Q: What does r²SCAN give for In4PbBi5 (space group R3m) (no spin)?
A: The theoretical bandgap is 0.00 eV.

Task: estimate the HSE result for half-Heusler LiMgSb.
Answer: theoretical bandgap 1.45 eV

Task: estimate the HSE result for Li2YScO4 (space group #13).
Answer: theoretical bandgap 5.82 eV

Q: What does r²SCAN give for Ba2Sr2Hg3O7 (space group #166)?
A: The theoretical bandgap is 2.58 eV.

Task: estimate the HSE result for PdPt2I6 (space group #58).
Answer: theoretical bandgap 1.58 eV

Task: estimate the r²SCAN+rVV10 result for Cd3B2O4F4 (space group #5).
Answer: theoretical bandgap 3.40 eV

Q: What does HSE give for CsBiCl6 (space group #225)?
A: The theoretical bandgap is 2.09 eV.

Q: What does DD-RSH-CAM with spin-orbit coupling give for K2Tl4(CO3)3 (space group #8)?
A: The theoretical bandgap is 5.39 eV.

Q: What does HSE give for Li5BeAsS2 (space group #156)?
A: The theoretical bandgap is 2.26 eV.

Task: estimate the GW (G₀W₀@r²SCAN) result for 2H-molybdenum(IV) sulfide (space group #194).
Answer: theoretical bandgap 1.42 eV

Task: estimate the HSE result for Na2SrSn (space group #216).
Answer: theoretical bandgap 0.28 eV

Task: estimate the r²SCAN result for Mn16Ge9 (space group I4/mmm).
Answer: theoretical bandgap 0.00 eV

Task: estimate the HSE result for Rb2CeBr4F2 (space group #12).
Answer: theoretical bandgap 2.61 eV

Q: What does HSE give for LiBa2AuBi2 (space group #187)?
A: The theoretical bandgap is 0.00 eV.

Task: estimate the HSE result for CsYS2 (space group #166).
Answer: theoretical bandgap 3.07 eV

Q: What does r²SCAN+U give for CaPrCoO4 (space group #107) (remark: 4f levels left out)?
A: The theoretical bandgap is 1.59 eV.

Task: estimate the r²SCAN+rVV10 result for chalcopyrite CGSe.
Answer: theoretical bandgap 0.60 eV
When it is measured, the band gap is 1.67 eV (chalcopyrite, direct).

Q: What does HSE give for LuCuSbF (space group P4/nmm)?
A: The theoretical bandgap is 0.31 eV.

Q: What does GGA-PBEsol give for monoclinic zirconium oxide?
A: The theoretical bandgap is 3.59 eV.
In the lab, it shows a band gap of 5.5 eV.

Task: estimate the DD-r²SCANH with spin-orbit coupling result for Ca2ScSbO6 (space group R3).
Answer: theoretical bandgap 7.33 eV

Task: estimate the HSE result for Ga2TiO5 (space group #63).
Answer: theoretical bandgap 4.63 eV

Task: estimate the r²SCANh result for Li3TlO2 (space group #5).
Answer: theoretical bandgap 2.01 eV

Task: estimate the r²SCAN result for Mn3Os (space group Cmcm).
Answer: theoretical bandgap 0.00 eV

Q: What does HSE give for LiMnPO4 (space group Pna21)?
A: The theoretical bandgap is 5.30 eV.

Q: What does HSE give for Ca2BeN2 (space group #12)?
A: The theoretical bandgap is 2.27 eV.

Q: What does DD-r²SCANH with spin-orbit coupling give for Tl2TiCl6 (space group #225)?
A: The theoretical bandgap is 3.77 eV.

Q: What does r²SCAN give for ZnBe2N2 (space group Pnma)?
A: The theoretical bandgap is 3.04 eV.

Task: estimate the HSE result for Sr2PbO4 (strontium orthoplumbate) (space group #55).
Answer: theoretical bandgap 2.63 eV
In the lab, it shows an optical gap of 1.75 eV (roughly, at room temperature, by diffuse reflectance, on a powder).

Task: estimate the r²SCAN result for TlPt2S3 (space group #164).
Answer: theoretical bandgap 1.14 eV

Task: estimate the HSE result for Cs3Au3Sb2 (space group #67).
Answer: theoretical bandgap 1.60 eV

Q: What does HSE give for Y(SeO3)F (space group #11)?
A: The theoretical bandgap is 5.61 eV.

Q: What does DD-RSH-CAM with spin-orbit coupling give for CsSi (cesium monosilicide) (space group #15)?
A: The theoretical bandgap is 2.53 eV.